DFT results

Compound & Space group & Case & experiment & Method & Remark & Result \\
\hline
Mn & Im-3m & - & Mn (phase not stated): density 7.3 g/cm³ (one of several solid forms) & PBE & not the ground state & volumetric mass density 8.356 g/cc; mean nearest-neighbour (NN) spacing 2.421 Å; a-axis lattice constant 2.795 Å; average of the 8 shortest interatomic distances from the Mn site 2.421 Å \\
wurtzite CdTe & P63mc & - & CdTe (P63mc): band gap 1.47 eV (film, UV-Vis absorption) & B3LYP & - & calculated energy gap 1.62 eV \\
Sn$_{7}$Si & P3m1, trigonal & - & - & PET-OMAD-S (machine-learned potential) & - & cell volume per atom 32.7 Å³/atom \\
RuZrBa$_{2}$O$_{6}$ & Fm-3m, cubic & - & - & optB88-vdW & - & mean density of states in a window of roughly ±0.2 eV centred on E$_{F}$ 0.277 states/eV per atom; DOS spin polarization near E$_{F}$ -92.44 %; maximum local spin moment 1.334 Bohr magnetons \\
w-AlN & - & - & band gap 6.2 eV (adamantine, 300 K) & AM05 & - & calculated minimum direct band gap 4.045 eV \\
NbMo$_{3}$S$_{4}$Se$_{4}$ & P3m1, trigonal & - & - & GFN1-xTB (tight binding) & - & mean density of states in a window of roughly ±0.4 eV centred on E$_{F}$ 0.315 states/eV per atom \\
MoSnS$_{2}$Se$_{2}$ & P3m1, trigonal & under biaxial strain of +0.75% in the (0001) plane & - & r²SCAN+rVV10 & - & cell volume per atom 21.8 Å³/atom \\
rock-salt RbBr & Fm-3m, cubic & - & band gap 7.4 eV (rocksalt) & GW (G0W0@PBE) & - & calculated minimum direct band gap 6.853 eV \\
VLiCs$_{2}$O$_{4}$ & Cmc2$_{1}$, orthorhombic & +2% equibiaxial strain in (001), other strain components zero & - & PBE+U & doubtful & directionally averaged hole effective mass (harmonic mean) 7.180 m_0 \\
Cu3MnO3 & P42/mnm & - & - & PBE+U & - & E$_{form}$ -0.93 eV/atom \\
ZrSnSe$_{4}$ & I-4, tetragonal & - & - & PBE & - & effective mass of electrons 0.71 m_0 \\
monoclinic AlCl3 (aluminum chloride) & C2/m, no. 12 & - & - & GW (G0W0@PBE) & - & calculated energy gap 7.89 eV \\